Simulation summary

rhombohedral Mg6SeTe5 (space group No. 146), biaxially strained by +3% in the (10-10) plane by PBE0 -> average volume per atom 33 Å³/atom
V2O5 (space group P-1), +1% uniaxial strain along [100] by PET-OMat-S+D3(BJ) (machine-learned potential) (remark: without LO-TO splitting) -> highest phonon wavenumber at q = 0 (without LO–TO splitting) 983 cm-1; vs lab value: unstrained V2O5 (layered V2O5 (PDF 41-1426), Pmmn): highest zone-centre phonon = 996 cm⁻¹ (powder, operando Raman spectroscopy)
rhombohedral ZnPb3S3Se (space group No. 160) by HSE06 hybrid DFT -> minimum optical phonon frequency ω_min at the Γ point (imaginary modes negative) -54.73 cm-1
monoclinic Mo3CuAl2 (space group No. 6), using the Ti3CuAl2 cell parameters by DFT (PBEsol) -> calculated bandgap 0.0 eV
rhombohedral ordered ZnS0.75Te0.25 (space group No. 160) by HSE06 hybrid DFT -> calculated minimum direct band gap 1.208 eV
tetragonal Mg2PbSiAs4 (space group No. 82) by r2SCAN meta-GGA (remark: without LO-TO splitting) -> highest phonon wavenumber at q = 0 (without LO–TO splitting) 377 cm-1
SiO2 (space group P21), at 4 GPa by DFT (PBEsol) (remark: without LO-TO splitting) -> highest phonon wavenumber at q = 0 (without LO–TO splitting) 1249 cm-1; vs lab value: SiO2 (P42/mnm) at ambient pressure: highest zone-centre phonon = 966.2 cm⁻¹ (Raman)
BaZrSb2O8 (space group P-3m1), on the lattice of BaZrP2O8 by PBEsol0 -> minimum optical phonon frequency ω_min at the Γ point (imaginary modes negative) -210.7 cm-1
GaAl3As2Sb2 (space group P3m1), +3.38% shear strain between [0001] and [11-20] by r2SCAN meta-GGA -> strain energy per atom 2.742 meV/atom, shear stress component 0.996 GPa
rhombohedral Y3N (space group No. 167) by DFT (PBEsol) -> electrical resistivity at 300 K 70 μΩ cm
trigonal BaPBiO6 (space group No. 149), using the BaVBiO6 cell parameters by DFT (PBEsol) (remark: without LO-TO splitting) -> highest phonon wavenumber at q = 0 (without LO–TO splitting) 668 cm-1
cubic Ni2GeO4 (space group No. 227), biaxially strained by -2% in the (001) plane by PBEsol0 -> largest local magnetic moment (spin contribution) 1.718 μB, strain energy per atom 8.805 meV/atom, average in-plane normal stress (+ tensile, − compressive) -7.504 GPa; vs lab value: unstrained Ni2GeO4 (cubic, Fd-3m): ordered moment = 2.2 μB (for Ni, 4.2 K)
zinc-blende MgSe by r2SCAN meta-GGA -> E_f -1.5 eV/atom; vs lab value: MgSe (NaCl type (B1), Fm-3m): formation enthalpy = -272 kJ/mol (298 K)
Zn2Cd2SeTe3 (space group Amm2) by N12-SX -> calculated minimum direct band gap 1.378 eV
bixbyite In2O3 (space group No. 206), biaxially strained by +1.2% in the (001) plane by HSE12s -> calculated minimum direct band gap 2.821 eV; vs lab value: unstrained In2O3 (bixbyite, Ia-3): optical gap = 3.71 eV
tetragonal CaMgPd2Zn (space group No. 119) by r2SCAN meta-GGA -> electrical resistivity at 300 K 8 μΩ cm
tetragonal YAlO2S (space group No. 99) by DFT (PBEsol) (remark: without LO-TO splitting) -> highest phonon wavenumber at q = 0 (without LO–TO splitting) 628 cm-1
Ge2BiSbSe5 (space group Cm), -1% uniaxial strain along [100] by HSE06 hybrid DFT -> calculated minimum direct band gap 0.518 eV, strain energy per atom 0.445 meV/atom, applied uniaxial stress (σ > 0 for tension) -0.504 GPa
marcasite-type RuSb2 (space group Pnnm) by r2SCAN meta-GGA -> highest phonon frequency at q = 0 for the cell used in the calculation 243.4 cm-1
trigonal ordered In0.25Al0.75As (space group No. 156) by rev-vdW-DF2 -> minimum optical phonon frequency ω_min at the Γ point (imaginary modes negative) 42.72 cm-1
rock-salt CsF, [001] axis strained uniaxially by +1.6% by PET-OMAD-S (machine-learned potential) -> strain energy per atom 0.787 meV/atom, applied uniaxial stress (σ > 0 for tension) 0.583 GPa
rhombohedral Zr2NbMoC3 (space group No. 160) by DFT (PBEsol) -> bulk modulus K 232 GPa
rhombohedral ordered K0.5Na0.5SrBr3 (space group No. 146) by HSE06 hybrid DFT -> average volume per atom 37 Å³/atom
tetragonal Ru2CoAl3 (space group No. 123) by PBEsol+DMFT -> calculated bandgap 0.0 eV